With PET-OMat-S (machine-learned potential), we obtain for Hf5MoC4 [P-3m1] (at 4 GPa) a volume of 14 Å³ per atom.
With MACE-MPA-0 (machine-learned potential), we obtain for NbHf2VC4 [Pmmm] (biaxial ε∥ = -3%, (001) plane) a volume of 11 Å³ per atom.
With PET-OMat-S (machine-learned potential), we obtain for Co3Fe13 [P4/mmm] a volume of 11 Å³ per atom.
With DFT (PBE), we obtain for AlCsSeTe [Fmmm] a volume of 36 Å³ per atom.
Calculations on SnCs2Br3I3 [Fmm2] (biaxial ε∥ = -2.4%, (100) plane) with DFT (PBE) yield a volume of 43 Å³ per atom.
With rigid-ion Morse (force field), we obtain for ZrTiO4 [C2/m] (-0.5% biaxial strain in the (001) plane) a volume of 13 Å³ per atom.
With PET-MAD-S 1.6 (machine-learned potential), we obtain for wurtzite BAs [P6_3mc] a volume of 14 Å³ per atom. In the lab, BAs (F-43m) shows a volume of 13.63 Å³/atom (diffraction).
With DFT-LDA, we obtain for BC2As [Pmm2] (biaxial ε∥ = -1%, (100) plane) a volume of 9 Å³ per atom.
With rigid-ion Morse (force field), we obtain for Ti2NiMgO6 [R3] (pressure: 5 GPa) a volume of 10 Å³ per atom.
Calculations on Ni2RuIrSi4 [Pm] with SevenNet-0 (machine-learned potential) yield a volume of 13 Å³ per atom.
With DFT (PBEsol), we obtain for BaPb3Al2Nb2O12 [I4mm] a volume of 12 Å³ per atom.
Calculations on O1-NiO2 [P-3m1] (-1% biaxial strain in the (0001) plane) with DFT-LDA yield a volume of 9 Å³ per atom.
Calculations on Ga2AlSbAs2 [P3m1] (biaxial ε∥ = +2%, (10-10) plane) with DFT (PBEsol) yield a volume of 25 Å³ per atom.
Calculations on AlGaPSb [R3m] with PET-OMAD-S (machine-learned potential) yield a volume of 24 Å³ per atom.
With DFT (PBEsol), we obtain for Na2Ag3Cl5 [C2/m] (-1% biaxial strain in the (100) plane) a volume of 21 Å³ per atom.
Calculations on Li2TaPO6 [R3] with DFT (PBE) yield a volume of 9 Å³ per atom.
With PBE+D3, we obtain for AlNaH4 [I4_1/a] (biaxial ε∥ = -3%, (001) plane) a volume of 11 Å³ per atom. In experiments on unstrained AlNaH4 (I41/a), the volume is 11.92 Å³/atom (diffraction).
With rigid-ion Morse (force field), we obtain for ZrTiSrBaO6 [F-43m] (biaxial ε∥ = -0.8%, (001) plane) a volume of 13 Å³ per atom.
Calculations on Co3Fe [Pm-3m] with DFT (PBE) yield a volume of 11 Å³ per atom.
With DFT (PBE), we obtain for AlNbTiC [P-3m1] a volume of 14 Å³ per atom.
Calculations on Sn2GaCuO6 [Pmm2] with MACE-MPA-0 (machine-learned potential) yield a volume of 12 Å³ per atom.
With DFT (PBE), we obtain for alpha-V2O5 [Pmmn] (at 5 GPa) a volume of 12 Å³ per atom. Experimentally, V2O5 (Pmmn) at ambient pressure has a volume of 12.65 Å³/atom (diffraction).
Calculations on Al3AsSb2 [P-4m2] (+0.75% [001] uniaxial strain) with PET-OMat-S (machine-learned potential) yield a volume of 28 Å³ per atom.
With DFT (PBE), we obtain for Ti3Nb2VN6 [Amm2] (-1.5% biaxial strain in the (001) plane) a volume of 10 Å³ per atom.
Calculations on WTa [Cmmm] with DFT (PBE) yield a volume of 17 Å³ per atom.
Calculations on GaS [P6_3mc] with PET-OMat-S+D3(BJ) (machine-learned potential) yield a volume of 21 Å³ per atom. As measured, GaS (P63/mmc) has a volume of 21.57 Å³/atom (diffraction).
Calculations on AlGaSb2 [Cm] (Cm ordering, 56% unlike pairs) with r2SCAN meta-GGA yield a volume of 29 Å³ per atom.
With r2SCAN meta-GGA, we obtain for ZrGeSi2O8 [P3] (at 2 GPa) a volume of 17 Å³ per atom.
With WC, we obtain for Al2Cu [I4/mmm] a volume of 14 Å³ per atom. In the lab, Al2Cu (I4/mcm) shows a volume of 14.96 Å³/atom (diffraction).
Calculations on MoTiZrC [P-6m2] with PET-OMat-S (machine-learned potential) yield a volume of 15 Å³ per atom.
With DFT (PBEsol), we obtain for SrCdAsI [Pmm2] a volume of 41 Å³ per atom.
With optB88-vdW, we obtain for fcc Ti (biaxial ε∥ = -1.5%, (110) plane) a volume of 17 Å³ per atom. Experiment gives unstrained Ti (P63/mmc) a volume of 17.66 Å³/atom (diffraction).